Hf₂GeSiO₈ (space group #115), biaxial ε∥ = +1.5%, (001) plane | GW (G0W0@PBEsol) | calculated bandgap 4.85 eV
Ti₂SrEuO₆ (space group #121), +1.5% (001) biaxial strain, out-of-plane dimension fixed | DFT-PBEsol | mean distance to the closest neighbouring atom 2.091 Å | minimum first-shell distance around Eu 2.542 Å | longest Eu–X distance (X = first-shell neighbor) 3.011 Å
C12H12N2Te2 (space group P-1) | r2SCAN+D3(BJ) | mean atomic volume 11.3 Å³/atom [expt.: volume = 11.63 Å³/atom (93 K, diffraction)]
AgYBa₂O₄ (space group #123) | DFT (r2SCAN) | ΔHf -2.67 eV/atom